Simulation summary

Formula; Space group; System; Functional; Remark; Result; lab value
Pb₂Co₃; R3̄m, #166; -; EAM (force field); doubtful: it relaxed to a cell whose proportions differ from the given one's by over 8%; "elastic constant C11 104.9 GPa; elastic constant C12 96.79 GPa; elastic constant C13 69.67 GPa; elastic constant C33 108.3 GPa; elastic constant C44 16.71 GPa"; -
ordered ZnS₀.₅Se₀.₅; P4̄m2, #115; +2% (001) biaxial strain; GGA-PBE; -; volume 22.2 Å³/atom; -
Sn₂NiCuAg₄; Pmm2, #25; -; MACE-MPA-0 (machine-learned potential); -; "shear modulus (Hill average) 18.39 GPa; Young's modulus (Hill average) 51.38 GPa; Poisson's ratio (Hill average) 0.397; longitudinal speed of sound in a polycrystal 3.384 km/s; transverse speed of sound in a polycrystal 1.399 km/s; elastic Debye temperature 181.6 K"; -
ordered GaTe₀.₅S₀.₅; R3̄m, #166; -0.5% (101̄0) biaxial strain; DFT-LDA; -; volume 20.7 Å³/atom; -
FeTeS; Pmn21; -; GGA-PBE; without LO-TO splitting; highest zone-center phonon frequency 336 cm-1; -
AgInTe2; I-42d; -; MACE-MPA-0+D3(BJ) (machine-learned potential); -; volume 33.5 Å³/atom; volume 33.02 Å³/atom (diffraction)
ordered HfSi₀.₅Ge₀.₅O₄; Pmmm, #47; -; GGA-PBEsol; -; volume 10.7 Å³/atom; -
alpha-manganese sulfate; -; in the ferromagnetic phase; r2SCAN meta-GGA; -; theoretical band gap 2.70 eV; -